Simulation summary

formula  symmetry  case  experiment  theory  computed smallest valence-to-conduction band gap at the same k-point [eV]
ZnV2O6  Amm2  (110) surface, 5.6 Å film  bulk ZnV2O6 (C2/m): smallest direct gap 2.6 eV (powder, diffuse reflectance)  PBEsol+U  2.136
RbKBi2O4  C2  (100) surface, 9.8 Å film  -  DFT-PBEsol  2.115
(1 0 0) orthorhombic BiGaO3 surface  Pnma  8.4 Å thick film  -  N12-SX  3.674
(11-20) trigonal SrCaZn2Si2 surface  P-3m1  10.5 Å thick film  -  hybrid DFT (HSE06)  0.452
hexagonal silver aluminum oxide (AgAlO2)  P63/mmc  (10-10) face, 5.0 Å thick film  -  HISS  4.819
orthorhombic AGS (AgGaS2)  Pna21  -  AgGaS2 (Pna21): band gap 2.7 eV (nanostructure, 295 K, optical absorption)  hybrid DFT (HSE06)  2.370
(1 0 0) orthorhombic Ga2AlSb3 surface  Cmc21  6.5 Å thick film  -  HSEsol  1.577
monoclinic Ti2Sn3S4Se6  Cm  -  -  vdW-DF-cx  0.537
InTaO4  Cmmm  (100) surface, 13.5 Å film  -  HISS  2.879
(11-20) rhombohedral HgZn4STe4 surface  R3m  4.3 Å thick film  -  DFT (r2SCAN)  2.467
Ag2GeSTe2  Cmc21  -  -  HSE12s  1.034
2H-YCuO2  P63/mmc  (11-20) surface, 3.5 Å film  -  hybrid DFT (HSE06)  3.794